Calculated properties

Cu4CrSe5 (P2/m); r2SCAN+rVV10; average volume per atom 19 Å^3/atom
ZrNiP (P-6m2); r2SCAN+rVV10; average volume per atom 15 Å^3/atom
orthorhombic GeSe; r2SCAN+rVV10; average volume per atom 24 Å^3/atom [measured: volume 22.91 Å³/atom (diffraction)]
AlCaO2 (P21/c); r2SCAN; average volume per atom 13 Å^3/atom